HSE06 run on tetragonal MgBeSn2P4 (space group I-4, tetragonal) finished: computed bandgap = 2.0 eV
GW (G0W0@r2SCAN) run on chalcopyrite magnesium silicon nitride finished: computed bandgap = 5.1 eV; vs measured: MgSiN2 (wurtzite-type superstructure, orthorhombic, Pna21): band gap = 5.6 eV (powder, X-ray absorption and emission spectroscopy)
PBEsol run on monoclinic LaLu3Te2SeS (space group Pm, monoclinic) finished: computed bandgap = 0.0 eV
SCAN run on CsSnSe3 (space group P-1) finished: computed bandgap = 1.5 eV